Calculated properties

compound, symmetry, system, experimental value, functional, remark, result
AgSn2Se3, C2/m, atomic ordering with C2/m symmetry, -, PBEsol, -, average volume per atom 23.6 A^3/atom
IrAl, P2_13, -, -, BEEF-vdW, -, average volume per atom 14.4 A^3/atom
VMo3S7Se, Cm, -, -, GFN1-xTB (tight binding), -, average DOS within approximately ±0.4 eV of the Fermi level 0.556 states/eV per atom
NpPt, Cmcm, (001) plane strained biaxially by +3%, -, PBEsol, -, longest Pt–neighbour distance in the first coordination sphere 3.174 Å; strain component in the direction normal to (001) -4.400 %
BaCa2GaO4F, I4/mcm, (001) plane strained biaxially by -2%, -, HSE06, -, length of lattice vector a 6.524 Å; lattice constant c 11.26 Å; density 5.130 g/cc; mean NN distance 2.124 Å; shortest bond length from Ba to its first coordination sphere 2.803 Å; longest Ba–neighbour distance in the first coordination sphere 2.816 Å
CdBiP, C2, -, -, PET-OMat-S (machine-learned potential), -, G_VRH 13.25 GPa; aggregate Young's modulus Y (VRH) 34.34 GPa; νH 0.296; polycrystalline longitudinal elastic wave velocity vl 2.608 km s⁻¹; transverse wave speed cT in a polycrystalline solid 1.405 km s⁻¹; Debye temperature from elastic constants 151.9 K
Hf4SnS9Se, P3m1, -, -, vdW-DF, -, electron effective mass 0.57 m0
Ti6InBi, Pm-3, -, -, LDA, -, average DOS within approximately ±0.2 eV of the Fermi level 1.702 states/eV per atom
C4H8I4Sn, P-42_1c, (110) plane strained biaxially by +1%, -, MACE-MPA-0+D3(BJ) (machine-learned potential), doubtful: it relaxed to a cell whose proportions differ from the given one's by over 8%, energy relative to the unstrained structure 0.213 meV atom⁻¹; mean in-plane normal stress in the tension-positive convention 0.176 GPa
ordered ZnS0.25Se0.75, Pm, -, -, r²SCAN, -, energy relative to the Pmn21 ordering 3.255 meV atom⁻¹
CoRuAl, P3m1, -, -, HSE06, doubtful, ΔEf -0.09 eV/atom
C3H5N9, P-1, -2% biaxial strain in the (001) plane, -, HSE06+D3, -, calculated bandgap 4.65 eV
Bi2YS4Cl, C2/m, external pressure of 1.5 GPa, -, PBEsol, -, electron effective mass 0.23 m0
CdSiO3, R-3c, on the lattice of ZnSiO3, "unstrained CdSiO3 (P21/c): band gap 5.1 eV (powder, 10 K, synchrotron UV-VUV luminescence excitation edge)", HSE06, -, calculated bandgap 4.90 eV
LuNb2Al4, I4/mmm, (001) plane strained biaxially by +3%, -, HSE06, -, average DOS within approximately ±0.2 eV of the Fermi level 0.406 states/eV per atom; energy relative to the unstrained structure 26.89 meV atom⁻¹; mean in-plane normal stress in the tension-positive convention 7.292 GPa
CoPt3GeSi3, Pm, -, -, r²SCAN, -, average volume per atom 14.5 A^3/atom
Ti4Mn3Fe, P4/mmm, -, -, LAK, doubtful: it includes the strain energy of another functional's geometry, ΔEf 0.19 eV/atom
Ag2HgSiS3Te, Cm, (010) plane strained biaxially by +1%, -, PBEsol, -, average volume per atom 23.7 A^3/atom
Sr2IrPt3Tl4, P-4m2, -, -, r²SCAN, -, average DOS within approximately ±0.2 eV of the Fermi level 0.421 states/eV per atom
OsNi6Cu, P4/mmm, -, -, PBEsol, without LO-TO splitting, maximum zone-center phonon frequency (no LO-TO splitting) 293 1/cm
VPd5, Cmmm, (100) plane strained biaxially by -1.6%, -, SOGGA, -, average DOS within approximately ±0.2 eV of the Fermi level 1.000 states/eV per atom; electron spin polarization in an energy window around EF 14.88 %; maximum atom-resolved spin moment 0.307 Bohr magnetons; energy relative to the unstrained structure 5.805 meV atom⁻¹; mean in-plane normal stress in the tension-positive convention -4.286 GPa
CrInO4, P-3m1, at the lattice parameters of MoInO4, -, HSE06, -, calculated direct band gap 3.882 eV
ordered In0.2Al0.8N, Imm2, -, -, LDA, -, average volume per atom 11.1 A^3/atom
B3AsSb2, Cm, -, -, HSE06, doubtful: it includes the strain energy of another functional's geometry, ΔEf 0.62 eV/atom